- lutetium nickel borocarbide [I4/mmm, #139]: r2SCANh elastic constant C33 318 GPa, elastic constant C44 64.3 GPa, elastic constant C66 144 GPa; vs experiment: C33 = 306.8 GPa (77 K, ultrasonic phase method), C44 = 59.7 GPa (77 K, ultrasonic phase method), C66 = 157.1 GPa (77 K, ultrasonic phase method)
- C15 NbCr2: vdW-DF2 elastic constant C33 258 GPa, elastic constant C44 55.7 GPa, elastic constant C66 55.7 GPa
- hcp dysprosium: revTPSS elastic constant C33 89.5 GPa, elastic constant C44 26.0 GPa, elastic constant C66 26.5 GPa; vs experiment: C33 = 78.6 GPa (hexagonal, single crystal, 298 K), C44 = 24 GPa (α, hcp, 300 K), C66 = 26.4 GPa (hexagonal, single crystal, 4.2 K)
- bixbyite indium oxide: DFT (PBEsol) elastic constant C33 239 GPa, elastic constant C44 60.2 GPa, elastic constant C66 60.2 GPa
- YAl2 [Fd-3m]: optB86b-vdW elastic constant C33 178 GPa, elastic constant C44 58.2 GPa, elastic constant C66 58.2 GPa
- europium(II) fluoride [Fm-3m, #225]: rev-vdW-DF2 elastic constant C33 115 GPa, elastic constant C44 29.1 GPa, elastic constant C66 29.1 GPa; vs experiment: C44 = 31.7 GPa (fluorite, single crystal, 77 K, ultrasonic)
- wurtzite aluminum nitride: LAK elastic constant C33 398 GPa, elastic constant C44 128 GPa, elastic constant C66 142 GPa; vs experiment: C33 = 395 GPa (hexagonal, single crystal, 298 K), C44 = 125 GPa, C66 = 135 GPa (wurtzite, 300 K)
- zincblende zinc selenide: HSEsol elastic constant C33 93.3 GPa, elastic constant C44 41.5 GPa, elastic constant C66 41.5 GPa; vs experiment: C44 = 44.05 GPa (cubic, single crystal, 298 K)
- CaTi2O4-type magnesium chromite: DFT (PBE) elastic constant C33 350 GPa, elastic constant C44 115 GPa, elastic constant C66 105 GPa
- praseodymium aluminate [R-3c, #167]: B3LYP elastic constant C33 408 GPa, elastic constant C44 117 GPa, elastic constant C66 118 GPa
- niobium triselenide [P21/m, #11]: revTPSS elastic constant C33 85.6 GPa, elastic constant C44 31.9 GPa, elastic constant C66 12.9 GPa
- B31 nickel monosilicide: HSE06 hybrid DFT elastic constant C33 261 GPa, elastic constant C44 130 GPa, elastic constant C66 143 GPa
- FeOCl [Pmmn]: vdW-DF2 elastic constant C33 32.3 GPa, elastic constant C44 10.5 GPa, elastic constant C66 43.0 GPa
- α-quartz-type gallium arsenate [P3121, #152]: r2SCAN+D3 elastic constant C33 105 GPa, elastic constant C44 28.0 GPa, elastic constant C66 16.2 GPa; vs experiment: C33 = 103.5 GPa (single crystal, Brillouin spectroscopy), C44 = 30.7 GPa (single crystal, Brillouin spectroscopy), C66 = 19.2 GPa (experiment quoted from Cambon et al.)
- skutterudite iridium triarsenide: HSE06 hybrid DFT elastic constant C33 298 GPa, elastic constant C44 96.6 GPa, elastic constant C66 96.6 GPa
- kieserite-type FeSO4·H2O: r2SCAN+U elastic constant C33 68.6 GPa, elastic constant C44 24.3 GPa, elastic constant C66 27.9 GPa